{"compound": "hexagonal Zr6RuPbSe", "space_group": "P-6, no. 174", "method": "DFT-PBEsol", "volume per atom [Å^3/atom]": 20}
{"compound": "rhombohedral KBiF4", "space_group": "R-3m, no. 166", "method": "DFT-PBEsol", "volume per atom [Å^3/atom]": 17}
{"compound": "monoclinic Bi2AlSe4Br", "space_group": "C2/m, no. 12", "method": "r²SCAN+D4", "volume per atom [Å^3/atom]": 26}
{"compound": "TiNb10Cu", "space_group": "P4/nmm", "method": "DFT-r2SCAN", "volume per atom [Å^3/atom]": 17}
{"compound": "tetragonal Cs2SnCl4", "space_group": "I4/mmm, no. 139", "method": "r²SCAN+rVV10", "volume per atom [Å^3/atom]": 37}
{"compound": "hexagonal YPd3Be2", "space_group": "P6/mmm, no. 191", "method": "DFT-r2SCAN", "volume per atom [Å^3/atom]": 15}
{"compound": "PdPtP4", "space_group": "P21/c", "method": "r²SCAN+rVV10", "volume per atom [Å^3/atom]": 17}
{"compound": "orthorhombic CsCuThSe3", "space_group": "Cmcm, no. 63", "method": "r²SCAN+rVV10", "volume per atom [Å^3/atom]": 30}
{"compound": "NaAu2", "space_group": "Fd-3m", "method": "DFT-r2SCAN", "volume per atom [Å^3/atom]": 20, "measured": "volume = 20.16 Å³/atom (diffraction)"}
{"compound": "InGa2AsP2", "space_group": "C2", "method": "r²SCAN+rVV10", "volume per atom [Å^3/atom]": 23}
{"compound": "rhombohedral Li3TlTiSe4", "space_group": "R3m, no. 160", "method": "r²SCAN+rVV10", "volume per atom [Å^3/atom]": 26}
{"compound": "YNiSi3", "space_group": "Cmmm", "method": "DFT-r2SCAN", "volume per atom [Å^3/atom]": 16, "measured": "YNiSi3 (Amm2): volume = 16.59 Å³/atom (diffraction)"}
{"compound": "Na2Se2", "space_group": "P63/mmc", "method": "r²SCAN+rVV10", "volume per atom [Å^3/atom]": 25}
{"compound": "La3Cd2C", "space_group": "P4132", "method": "DFT-r2SCAN", "volume per atom [Å^3/atom]": 26}
{"compound": "K3HgZn2Sb3", "space_group": "Cmcm", "method": "r²SCAN+rVV10", "volume per atom [Å^3/atom]": 31}
{"compound": "LiTaOF4", "space_group": "I-4", "method": "DFT-r2SCAN", "volume per atom [Å^3/atom]": 13}